{"formula": "KIrSnH₆", "sg": "R3m, No. 160", "xc": "r²SCAN", "atomic volume [Å³ per atom]": 13}
{"formula": "Th(CN₂)₂", "sg": "I4/mmm, No. 139", "xc": "r²SCAN+D4", "atomic volume [Å³ per atom]": 13}
{"formula": "CsK₂CuSi₄", "sg": "Ama2, No. 40", "xc": "PBEsol", "atomic volume [Å³ per atom]": 31}
{"formula": "lithium bisulfide (LiHS)", "sg": "Ama2, No. 40", "xc": "r²SCAN", "atomic volume [Å³ per atom]": 16, "experiment": "volume 15.90 Å³/atom (diffraction)"}
{"formula": "PbLaAlS₄", "sg": "P2₁, No. 4", "xc": "r²SCAN", "atomic volume [Å³ per atom]": 26}
{"formula": "ZrSeS₂", "sg": "P2₁/m, No. 11", "xc": "HSE06+D3", "atomic volume [Å³ per atom]": 20}
{"formula": "Li₂AgBr₃", "sg": "P3̄m1, No. 164", "xc": "r²SCAN", "atomic volume [Å³ per atom]": 22}
{"formula": "dilithium peroxide (Li₂O₂)", "sg": "C2/m, No. 12", "xc": "r²SCAN", "atomic volume [Å³ per atom]": 9, "experiment": "Li2O2 (P63/mmc): volume 8.37 Å³/atom (diffraction)"}
{"formula": "K₂LiCoF₆", "sg": "P3̄m1, No. 164", "xc": "r²SCAN+U", "atomic volume [Å³ per atom]": 13}
{"formula": "BaLuCuSe₃", "sg": "Cmcm, No. 63", "xc": "PBE", "atomic volume [Å³ per atom]": 26}
{"formula": "Cs2K8U5O20", "sg": "C2/m", "xc": "r²SCAN", "atomic volume [Å³ per atom]": 18}
{"formula": "Tl₃HgBr₅", "sg": "P4/mmm, No. 123", "xc": "r²SCAN+rVV10", "atomic volume [Å³ per atom]": 31}
{"formula": "WSI4", "sg": "I4", "xc": "r²SCAN+D4", "atomic volume [Å³ per atom]": 38}
{"formula": "barium tellurite (BaTeO₃)", "sg": "Pm3̄m, No. 221", "xc": "r²SCAN+rVV10", "atomic volume [Å³ per atom]": 16, "experiment": "BaTeO3 (P21/m): volume 18.76 Å³/atom (diffraction)"}
{"formula": "TiO(SeO₃)", "sg": "P2₁/c, No. 14", "xc": "r²SCAN+rVV10", "atomic volume [Å³ per atom]": 13}
{"formula": "CaZnBr₄", "sg": "I4₁/a, No. 88", "xc": "r²SCAN+rVV10", "atomic volume [Å³ per atom]": 27}
{"formula": "BaTi₂SnO₆", "sg": "R3m, No. 160", "xc": "r²SCAN+rVV10", "atomic volume [Å³ per atom]": 13}
{"formula": "BaTh₄P₅", "sg": "R3̄m, No. 166", "xc": "r²SCAN", "atomic volume [Å³ per atom]": 27}
{"formula": "NaLaCd₂O₄", "sg": "C2/c, No. 15", "xc": "r²SCAN", "atomic volume [Å³ per atom]": 14}
{"formula": "RaBe₂O₃", "sg": "P6̄2m, No. 189", "xc": "r²SCAN", "atomic volume [Å³ per atom]": 14}
{"formula": "Ca₂ZnGe₃", "sg": "P6₃/mmc, No. 194", "xc": "r²SCAN", "atomic volume [Å³ per atom]": 22}
{"formula": "Heusler Li₂CaSn", "xc": "r²SCAN", "atomic volume [Å³ per atom]": 21}
{"formula": "YAl₃C₃", "sg": "P6₃/mmc, No. 194", "xc": "r²SCAN+rVV10", "atomic volume [Å³ per atom]": 12}
{"formula": "Ca2CdP2", "sg": "Cmc21", "xc": "r²SCAN+rVV10", "atomic volume [Å³ per atom]": 23, "experiment": "volume 23.95 Å³/atom (296 K, diffraction)"}
{"formula": "Y₂CuSi₃", "sg": "Imm2, No. 44", "xc": "PBEsol", "atomic volume [Å³ per atom]": 18}
{"formula": "Li₆HgBi", "sg": "P6̄m2, No. 187", "xc": "r²SCAN+rVV10", "atomic volume [Å³ per atom]": 20}
{"formula": "Bi₂OS₂", "sg": "P4/nmm, No. 129", "xc": "optB86b-vdW", "atomic volume [Å³ per atom]": 22}
{"formula": "VH2BO5", "sg": "P1", "xc": "r²SCAN", "atomic volume [Å³ per atom]": 10}
{"formula": "CaBe2P2", "sg": "P-3m1", "xc": "r²SCAN", "atomic volume [Å³ per atom]": 16}
{"formula": "Ni₃Be₂Si₂", "sg": "R3̄m, No. 166", "xc": "r²SCAN", "atomic volume [Å³ per atom]": 10}
{"formula": "Fe₂MnSi", "sg": "P4/mmm, No. 123", "xc": "r²SCAN", "atomic volume [Å³ per atom]": 12, "experiment": "Fe2MnSi (Fm-3m): volume 10.92 Å³/atom (diffraction)"}
{"formula": "KCl₃·2H₂O", "sg": "P1̄, No. 2", "xc": "r²SCAN", "atomic volume [Å³ per atom]": 16}